{"formula": "hcp Hf", "sg": "No. 194", "lab value": "volume 22.38 Å³/atom (diffraction)", "xc": "DFT-PBEsol", "volume [Å³/atom]": 21.5}
{"formula": "GeC", "sg": "No. 166", "case": "-1.2% uniaxial strain along [0001]", "xc": "HSE06@PBE", "theoretical band gap [eV]": 1.25}